First-principles data

crystal, space group, case, method, remark, result, measured
ordered Ba₀.₅Ca₀.₅Al₂O₄, Pm, -, DD-r2SCANH, -, optical absorption threshold at 10 per micron 8.201 eV; R(589 nm) 6.540 %; index of refraction at 589 nm 1.687; extinction coefficient at 589 nm 0.000; index of refraction at 193 nm 1.834; extinction coefficient at 193 nm 0.000, -
TiV₃Pd₈ intermetallic, C2/m, -, PBEsol, doubtful: it relaxed to a cell whose proportions differ from the given one's by over 8%, calculated band gap 0.00 eV, -
AuInSb, F-43m, "(110) surface, 9.4 Å film", r2SCAN, doubtful, electronic DOS in a window of about ±0.2 eV centered on the Fermi energy 0.492 states/eV per atom, -
ordered Ta₀.₃₇₅Nb₀.₆₂₅, P4/mmm, "neutral niobium-site vacancy (site 3 of 3), 32-atom supercell", HSE06, -, electronic DOS in a window of about ±0.4 eV centered on the Fermi energy 1.113 states/eV per atom, -
Mg₂RuPt₉ intermetallic, P4/mmm, "palladium-for-ruthenium substitution, 1/4 substitution", r2SCAN, doubtful, substitution energy -0.57 eV, -
Au₂Cu₃ intermetallic, R3̄m, -, EAM (force field), without LO-TO splitting, highest Γ-point phonon frequency 308 1/cm, -
La₂Pd₆Al intermetallic, -, "(101̄0) surface slab, slab thickness of about 10 Å, indexed in the ordered cell, La atoms nearest the surface replaced with Lu", LDA, -, work function Φ 4.12 eV, -
Zr₂Ru₃PdSi₃ (zirconium ruthenium palladium silicide), Amm2, "(010) surface, 5.4-Å-thick slab", HSE06, -, calculated band gap 0.00 eV, -
Rh₄NiSi₂ (rhodium nickel silicide), R3̄m, "arsenic-for-silicon substitution, 1/8 substitution", PBEsol, -, electronic DOS in a window of about ±0.4 eV centered on the Fermi energy 0.786 states/eV per atom, -
yttrium selenide fluoride, Pnma, "neutral selenium-site vacancy, 24-atom supercell", LDA, -, calculated widest band gap in the vicinity of the Fermi level 1.629 eV; calculated energy gap between occupied and unoccupied states 0.180 eV, -
Mg₁₄CuAl intermetallic, P6̄m2, "neutral magnesium-site vacancy (next to 2 Al and 10 Mg), 48-atom supercell, referenced to the pure elements", r2SCAN+D3(BJ), doubtful, ΔE_f 1.04 eV, -
Sc2CoSi2, P4/mbm, "(100) surface, 15.2 Å film", MACE-MPA-0 (machine-learned potential), -, surface formation energy 1.64 J/m^2, -
TiSnSe₄ (titanium tin selenide), P2/c, -, HSE06+D3, -, calculated band gap 0.74 eV, -
TaFeIr6, Pmma, -, PBEsol, not the ground state, average volume per atom 14.1 Å3/atom, -
ordered GaP₀.₆₂₅As₀.₃₇₅, R3m, "neutral gallium on the phosphorus site (site 2 of 5), 48-atom supercell", PBEsol, "doubtful: the moment doesn't fit the electron count, so bands are partly filled on this k-mesh", calculated widest band gap in the vicinity of the Fermi level 0.380 eV; calculated energy gap between occupied and unoccupied states 0.000 eV, -
HfTeSe4, C2/m, "sheet, 2 layers", optB88-vdW, -, cleaving energy 0.38 J/m^2, -
RhNi₃ intermetallic, -, "(100) surface slab, ~8 Å slab cut parallel to {0001} of the hexagonal parent structure, with Fe occupying the outermost Ni sites", PBEsol, -, electronic DOS in a window of about ±0.2 eV centered on the Fermi energy 1.200 states/eV per atom; near-E_F spin polarization -21.84 %; maximum local spin moment 2.755 Bohr magnetons, -
LaScBi2O6, R3, "P substituting for O (site 2 of 2), 1 in 24", OFR2, -, total magnetic moment per cell 1 Bohr magnetons; maximum local spin moment 0.227 Bohr magnetons, -
TaW2Mo, P4mm, "neutral Mo vacancy, 32-atom cell", MS0, -, electronic DOS in a window of about ±0.4 eV centered on the Fermi energy 0.552 states/eV per atom, -
Rh₂CuAgAl₈ intermetallic, P1̄, -, N12, doubtful, electronic DOS in a window of about ±0.4 eV centered on the Fermi energy 0.272 states/eV per atom, -
TaZn₂Al₅ intermetallic, C2/m, "vanadium-for-tantalum substitution, 1/4 substitution", PBEsol, -, electronic DOS in a window of about ±0.4 eV centered on the Fermi energy 0.400 states/eV per atom, -
MgVO3, Cmcm, "Zn substituting for V, 12.5% Zn", DD-r2SCANH, doubtful, calculated widest band gap in the vicinity of the Fermi level 2.451 eV, -
Pd₃Cu₃Au₂ intermetallic, Cmmm, -, EAM (force field), -, shear modulus (VRH average) 40.90 GPa; Young's modulus (Voigt–Reuss–Hill average) 112.6 GPa; highest Gamma-point phonon wavenumber of the calculated cell 207.8 1/cm; ν (Hill average) 0.377; polycrystalline longitudinal elastic wave velocity v_l 3.975 km s⁻¹; v_t (polycrystal) 1.766 km s⁻¹, -
CrMnSb2O8, Cmmm, "(100) surface, 9.6 Å film", r2SCAN+rVV10, not the ground state, electronic DOS in a window of about ±0.2 eV centered on the Fermi energy 0.273 states/eV per atom; near-E_F spin polarization 63.79 %; maximum local spin moment 3.545 Bohr magnetons, -
SrAu₃Ga₂ intermetallic, P6/mmm, -, WC, doubtful, electronic DOS in a window of about ±0.4 eV centered on the Fermi energy 0.431 states/eV per atom, -
germylpotassium, Pmn2₁, -, PBEsol+D3, -, calculated widest band gap in the vicinity of the Fermi level 2.385 eV; calculated energy gap between occupied and unoccupied states 2.385 eV, -
NaRhS₂ (sodium rhodium sulfide), P3̄m1, -, PBEsol+DMFT, -, calculated band gap 1.38 eV, -
CaRhSn₂ intermetallic, Cmcm, "(001) surface, 7.5-Å-thick slab", r2SCAN+SOC, -, surface formation energy 0.94 J/m^2, -
ZrTi4Pt, Cmmm, -, EAM (force field), doubtful: it relaxed to a cell whose proportions differ from the given one's by over 8%, compression modulus 125 GPa, -
Na₂Li₂PbSb₂ (sodium lithium lead antimonide), R3̄m, -, PBEsol, -, average volume per atom 25.3 Å3/atom, -
chalcopyrite magnesium silicon arsenide, I4̄2d, "platinum-for-silicon substitution, 1/16 substitution", PBEsol, "doubtful: the moment doesn't fit the electron count, so bands are partly filled on this k-mesh", calculated widest band gap in the vicinity of the Fermi level 0.273 eV; calculated energy gap between occupied and unoccupied states 0.000 eV, undoped MgSiAs2 (I-42d): band gap 1.83 eV
CaLaNi4Ge2, P-6m2, -, PBEsol, -, electronic DOS in a window of about ±0.2 eV centered on the Fermi energy 0.626 states/eV per atom; shear modulus (VRH average) 40.45 GPa; Young's modulus (Voigt–Reuss–Hill average) 105.6 GPa; C11 207.6 GPa; C12 79.97 GPa; C13 40.94 GPa, -